DFT results

Ta3NbN4O4 (P1) by DFT-PBE (remark: doubtful) -> hole effective mass m_h* harmonically averaged over directions 1.267 m0
ordered Mg0.5Zn0.5O (Cm), substitutional nitrogen impurity at the oxygen site (site 5 of 6), 16.7% N by WC -> cell spin magnetic moment 1 μB, highest spin magnetic moment among all atomic sites 0.288 μB
GaAl2As2Sb (Cm) by DFT-PBE -> incompressibility 59 GPa
Nb3MoS4Se4 (Pm), neutral selenium-site vacancy (site 2 of 4), 24-atom cell, from the pure elements by PET-OMat-S (machine-learned potential) (remark: doubtful: it includes the strain energy of another functional's geometry) -> defect formation enthalpy ΔH_f 2.81 eV
AlGaPAs (Pm) by HSE06@PBE -> theoretical band gap E_g 2.02 eV
ordered PtGe0.5Si0.5 (001) (P21/c), 7.3 Å film by r²SCAN+rVV10 -> E_vac − E_F 4.94 eV
ScInO3 (11-20) (R3c), 8.1 Å film by DFT-PBEsol -> E_vac − E_VBM 6.62 eV
Sr2ZrPbO6 (Fm-3m) by MACE-MPA-0+D3(BJ) (machine-learned potential) -> incompressibility 142 GPa
GdPt3 (111) (Pm-3m), 7.1 Å film by MACE-MPA-0 (machine-learned potential) -> surface energy γ 1.39 J/m2
CsRbTiF6 (11-20) (P3m1), 12.1 Å film by DFT-HSE06 -> E_vac − E_VBM 9.40 eV
Ruddlesden-Popper Ba2PbO4 by DFT-PBE -> cell volume per atom 18.3 Å³/atom [measured: volume = 17.44 Å³/atom (diffraction)]
ZnSiN2 (11-20) (P3m1), 7.7 Å film by HSE06@PBE -> E_vac − E_VBM 6.20 eV